Computed values

1. zinc-blende BN: GW (G0W0@PBE) calculated band gap 6.1 eV; vs experimental value: band gap = 6.4 eV (cubic)
2. zinc-blende AlAs [F-43m, cubic], on the lattice of GaAs: GW (G0W0@PBEsol) calculated band gap 2.0 eV; vs experimental value: unstrained AlAs (F-43m): band gap = 2.16 eV (approximate)
3. AlB2-type MgB$_{2}$, at 10 GPa: PBE density of states within about 0.2 eV of the Fermi level 0.225 states/eV per atom, mean Fermi velocity 8.537 10⁵ m/s
4. ZnTe [F-43m], +1.6% biaxial strain in the (001) plane: Stillinger-Weber (force field) volume 29 Å³/atom; vs experimental value: unstrained ZnTe (F-43m): volume = 28.22 Å³/atom (diffraction)
5. LaAg [Pm-3m, cubic]: PBEsol volume 26 Å³/atom; vs experimental value: volume = 26.58 Å³/atom (diffraction)
6. face-centered cubic Ir, at 4 GPa: PET-OMAD-S (machine-learned potential) shear modulus (Hill average) 270.1 GPa, Young's modulus (Hill average) 664.2 GPa, elastic constant C11 707.5 GPa, elastic constant C12 260.3 GPa, elastic constant C44 306.5 GPa, Poisson's ratio (Hill average) 0.230; vs experimental value: Ir (Fm-3m) at ambient pressure: shear modulus = 220.6 GPa, C11 = 580 GPa (single crystal, 300 K), C12 = 242 GPa (single crystal, 300 K), Poisson's ratio = 0.2495 (298 K, quasi-isotropic); Ir (fcc, Fm-3m) at ambient pressure: Young's modulus = 528 GPa, C44 = 256 GPa (298 K)
7. MoSi2-type Ti$_{2}$Pd [I4/mmm, tetragonal], -1.5% biaxial strain in the (001) plane: PBEsol strain normal to the (001) plane 2.227 %
8. LiAg7 [Fm-3m], on the lattice of LiPt7: PBEsol mean distance to the nearest neighbour 2.741 Å, mean distance from the Ag site to its 12 nearest neighbours 2.741 Å
9. BeHgZnTe$_{3}$ [P3m1, trigonal]: PBEsol bulk modulus 49 GPa
10. BeZnS2 [P3m1], +2% uniaxial strain along [0001]: rSCAN hole mass (harmonic mean over directions) 0.563 m_e, energy relative to the unstrained cell 3.581 meV/atom, uniaxial stress, positive in tension 3.494 GPa
11. WGeC2 [P-4m2]: SCAN volume 13 Å³/atom
12. Hf4C3N [Pm-3m]: PBEsol (remark: doubtful) density of states within about 0.4 eV of the Fermi level 0.179 states/eV per atom
13. Cs$_{3}$NaF$_{4}$ [Pm-3m, cubic]: PBE (remark: doubtful) hole mass (harmonic mean over directions) 1.855 m_e
14. hexagonal NiSe: r²SCAN bulk modulus 125 GPa
15. AlAg [R-3m]: PBEsol resistivity from phonons at 300 K (in the basal plane) 6.669 μΩ cm, resistivity from phonons at 300 K (along c) 7.975 μΩ cm, electron-phonon coupling constant λ 0.399, electrons' mean free path at 300 K 12.99 nm
16. RhNiAl$_{2}$ [P4/mmm, tetragonal]: r²SCAN (remark: doubtful: it includes the strain energy of another functional's geometry) energy of formation -0.9 eV/atom
17. ε-HfH$_{2}$ [I4/mmm, tetragonal]: LDA density of states within about 0.2 eV of the Fermi level 0.182 states/eV per atom, mean Fermi velocity 4.842 10⁵ m/s
18. YZr$_{3}$B$_{8}$ [P6/mmm, hexagonal]: PBE calculated band gap 0.0 eV
19. HfTa$_{2}$C$_{3}$ [P-3m1, trigonal]: r²SCAN (remark: without LO-TO splitting) top optical phonon 656 cm-1
20. B2 NiAl [Pm-3m]: PBE density of states within about 0.4 eV of the Fermi level 0.441 states/eV per atom
21. T2-MgAl$_{2}$C$_{2}$: HSE06@PBE calculated band gap 2.5 eV
22. YPb$_{3}$S$_{4}$ [Pm-3m, cubic]: PET-OMAD-S (machine-learned potential) volume 24 Å³/atom
23. TiMoN2 [Imm2]: PBEsol bulk modulus 342 GPa
24. fluorite-type PtSn$_{2}$: r²SCAN volume 23 Å³/atom; vs experimental value: volume = 22.19 Å³/atom (diffraction)
25. Zr$_{3}$NbN$_{4}$ [Pm-3m, cubic]: r²SCAN density of states within about 0.2 eV of the Fermi level 0.403 states/eV per atom
26. NbWCN [P3m1, trigonal]: PBEsol lattice constant a 2.916 Å, lattice constant c 5.715 Å, density 11.95 g/cm³, mean distance to the nearest neighbour 2.185 Å
27. SnSi$_{5}$ [I-4m2, tetragonal], -1.5% biaxial strain in the (001) plane: PET-MAD-S 1.6 (machine-learned potential) volume 22 Å³/atom
28. ScGaN2 [R-3m], at 16 GPa: PET-OMat-S (machine-learned potential) mean lattice thermal conductivity at 300 K 20.01 W/(m K), lattice thermal conductivity across the c axis at 300 K 20.93 W/(m K), lattice thermal conductivity along the c axis at 300 K 18.19 W/(m K), mean lattice thermal conductivity at 300 K with a single isotope of each element 20.22 W/(m K)
29. WNb2CN2 [No. 156]: PBE volume 11 Å³/atom
30. ZnSe [F-43m], on the lattice of ZnS: LAK calculated band gap 2.9 eV; vs experimental value: unstrained ZnSe (wurtzite, P63mc): band gap = 2.8 eV (300 K, direct)
31. zinc-blende SiC: PBEsol on HSE06 bands + spin-orbit coupling electron mobility at 300 K (mean over directions) 2040 cm²/(V s), hole mobility at 300 K (mean over directions) 168.2 cm²/(V s); vs experimental value: electron mobility = 0.1 m²/(V s) (β, 300 K, intrinsic), hole mobility = 0.004 m²/(V s) (3C, 300 K)
32. GaAlO$_{3}$ [R3m, rhombohedral], -1% biaxial strain in the (0001) plane: PBE+D3(BJ) volume 10 Å³/atom